DFT results

Cd5Sn (space group R32), +2% biaxial strain in the (0001) plane / DFT-PBE / volume: 24 Å³ per atom
W3MoO12 (space group Cm) / DFT-r2SCAN / volume: 14 Å³ per atom
Sb2O3 (space group P-421c) / MACE-MPA-0 (machine-learned potential) / volume: 19 Å³ per atom [experimental value: Sb2O3 (Fd-3m): volume = 17.34 Å³/atom (diffraction)]
Mg2HfGeO6 (space group R3) / DFT-PBE / volume: 11 Å³ per atom
Cd2Hg2S3Se (space group Pmm2) / PET-MAD-S 1.6+D3(BJ) (machine-learned potential) / volume: 26 Å³ per atom
rocksalt TiN (space group Fm-3m) / CHGNet 0.3.0 (machine-learned potential) / volume: 10 Å³ per atom [experimental value: volume = 9.49 Å³/atom (diffraction)]
ScInN2 (space group P-3m1) / DFT-PBE / volume: 12 Å³ per atom
MgZnTe2 (space group P3m1), -1.2% biaxial strain in the (0001) plane / DFT (LDA) / volume: 30 Å³ per atom
Zr2SnPtS8 (space group C2/m), +1.2% biaxial strain in the (100) plane / PET-OMAD-S (machine-learned potential) / volume: 22 Å³ per atom
2H-CuAlO2 (space group P63/mmc) / SevenNet-l3i5 (machine-learned potential) / volume: 10 Å³ per atom [experimental value: volume = 9.99 Å³/atom (diffraction)]
Zr5Al2C3 (space group R-3m) / SevenNet-l3i5 (machine-learned potential) / volume: 17 Å³ per atom
Ti3VSi2Ge2 (space group Pmmm), -0.8% biaxial strain in the (001) plane / PET-MAD-S 1.6 (machine-learned potential) / volume: 15 Å³ per atom
TaNb3P4 (space group C2), -1.5% biaxial strain in the (010) plane / PET-OMAD-S (machine-learned potential) / volume: 15 Å³ per atom
WSe3 (space group Pm-3m) / r²SCAN+D3(BJ) / volume: 29 Å³ per atom
orthorhombic Cu2GeSe3 (space group Imm2), -1.5% biaxial strain in the (001) plane / DFT-PBE / volume: 22 Å³ per atom [experimental value: unstrained Cu2GeSe3 (Cc): volume = 21.48 Å³/atom (293 K, diffraction)]
Mo4ZrN5 (space group Immm) / DFT-PBE / volume: 11 Å³ per atom
CaAl2C2 (space group P2/m) / WC / volume: 15 Å³ per atom
HfZrSiGeO8 (space group I-4m2) / MACE-MPA-0 (machine-learned potential) / volume: 12 Å³ per atom
Al2PAs (space group Cm), +1.6% biaxial strain in the (001) plane / DFT-PBE / volume: 23 Å³ per atom
Pb2Zr2N3F3 (space group Pmmm), at 15 GPa / DFT-PBE / volume: 14 Å³ per atom
TaNb2N3 (space group P-3m1) / DFT-PBEsol / volume: 11 Å³ per atom
SrCd2As2 (space group P-3m1) / optB88-vdW / volume: 26 Å³ per atom
Co3Cu4 (space group R-3m), +1% biaxial strain in the (0001) plane / MEAM (force field) / volume: 12 Å³ per atom
Ti2GeSi3 (space group C2), -3% biaxial strain in the (001) plane / DFT-PBEsol / volume: 14 Å³ per atom
LaMnSi2 (space group Cmcm), +1% biaxial strain in the (010) plane / MACE-MPA-0 (machine-learned potential) / volume: 19 Å³ per atom [experimental value: unstrained LaMnSi2 (Cmcm): volume = 18.86 Å³/atom (293 K, diffraction)]
Li2SnWTe6 (space group R3) / DFT-PBE / volume: 31 Å³ per atom
MgZnAl4O8 (space group F-43m), +2.4% biaxial strain in the (001) plane / rigid-ion Morse (force field) / volume: 9 Å³ per atom
Yb (space group Im-3m) / r²SCAN+D3(BJ) / volume: 37 Å³ per atom [experimental value: Yb (Fm-3m): volume = 41.28 Å³/atom (diffraction)]
Mg2MoN2Br (space group P-6m2) / DFT-PBEsol / volume: 14 Å³ per atom
Na2CaSe2 (space group Ibam) / DFT (LDA) / volume: 28 Å³ per atom
Li3PTe4 (space group I-42m) / PET-OMAD-S (machine-learned potential) (remark: doubtful: it relaxed to a cell whose proportions differ from the given one's by over 8%) / volume: 29 Å³ per atom
beta-quartz SiO2 / DFT-PBEsol / volume: 14 Å³ per atom [experimental value: volume = 13.23 Å³/atom (diffraction)]